DFT results

Crystal; Space group; Case; Theory; Remark; Result; expt.
zinc blende boron phosphide; -; under an applied pressure of 10 GPa; PBEsol; -; volume 10.9 Å³ per atom; BP (F-43m) at ambient pressure: volume 11.77 Å³/atom (diffraction)
rubidium silver bismuth chloride (Rb₂AgBiCl₆); Fm3̄m; in the Cs₂AgBiCl₆ lattice; PBEsol; -; hole mass (harmonic mean over directions) 0.391 m_e; -
O1-lithium titanium disulfide; -; -; r²SCAN; doubtful; "resistivity from phonons at 300 K (in the basal plane) 95.94 μΩ cm; resistivity from phonons at 300 K (along c) 528.4 μΩ cm; electron-phonon coupling constant λ 1.019; electrons' mean free path at 300 K 1.226 nm"; -
aluminum (Al); Fm3̄m; +1% [110] uniaxial strain; PET-MAD-S 1.6 (machine-learned potential); -; volume 16.0 Å³ per atom; unstrained Al (Fm-3m): volume 16.41 Å³/atom (diffraction)